Calculated properties

- tetragonal Ba$_{2}$SH$_{2}$ (I4/mmm): N12 electron effective mass 0.54 mₑ
- hexagonal BaPtZn (P$\bar{6}$m2): PET-MAD-S 1.6 (machine-learned potential) frequency of the lowest Γ-point optical mode (negative values denote imaginary frequencies) 69.48 cm-1
- rhombohedral Hf$_{2}$Ru$_{3}$Ni (R$\bar{3}$m): optB88-vdW (remark: doubtful: it includes the strain energy of another functional's geometry) ΔH$_{f}$ -0.39 eV per atom
- GaAl2P3 (P3m1): HSE06 calculated direct band gap 3.047 eV
- tetragonal CaAl$_{2}$Se$_{4}$ (I422): PET-OMAD-S (machine-learned potential) incompressibility 36 GPa
- MgZn2Se3 (Cmc21): r2SCAN-L electron effective mass 0.16 mₑ
- trigonal Hf$_{2}$ZrVN$_{4}$ (P3m1): PBEsol mean density of states in a window of roughly ±0.2 eV centred on E$_{F}$ 0.499 states/eV per atom, VRH shear modulus G 143.2 GPa, polycrystalline Young's modulus (Hill) 366.7 GPa, elastic stiffness coefficient c$_{11}$ 498.6 GPa, elastic stiffness coefficient c$_{12}$ 157.3 GPa, elastic stiffness coefficient c$_{13}$ 160.2 GPa
- thortveitite (Sc$_{2}$Si$_{2}$O$_{7}$) (C2/m): r2SCAN (remark: without LO-TO splitting) highest Γ-point phonon frequency 1160 cm-1
- tetragonal YAuInGa$_{4}$ (P4/mmm): SevenNet-0 (machine-learned potential) elastic stiffness coefficient c$_{44}$ 5.35 GPa, ν$_{H}$ 0.437, polycrystalline longitudinal sound velocity 3.108 km/s, transverse elastic wave velocity in the polycrystal 1.039 km/s, Debye temperature derived from elastic moduli 128.3 K
- hawleyite (CdS), +3% (111) biaxial strain: PBEsol V/N 25.6 Å³ per atom [observed: unstrained CdS (F-43m): volume 24.81 Å³/atom (diffraction)]
- HfZrMo2 (Fm-3m): PBEsol incompressibility 167 GPa
- Cu2Sb-type MnAlGe, +1% (110) biaxial strain: PBEsol V/N 14.6 Å³ per atom [observed: unstrained MnAlGe (P4/nmm): volume 15.15 Å³/atom (diffraction)]
- orthorhombic Fr$_{2}$RbBiH$_{3}$F$_{3}$ (Fmm2): HSE06 average distance between each H atom and its closest neighbour 2.087 Å
- trigonal SnMoS$_{3}$Te (P3m1): rev-vdW-DF2 calculated band gap 0.00 eV
- trigonal TiAs$_{2}$O$_{6}$F$_{2}$ (P$\bar{3}$m1), cell parameters taken from HfAs$_{2}$O$_{6}$F$_{2}$: rVV10 (remark: without LO-TO splitting) highest Γ-point phonon frequency 888 cm-1
- Lu3ScB8 (P6/mmm), +2% biaxial strain in the (11-20) plane: rev-vdW-DF2 V/N 11.1 Å³ per atom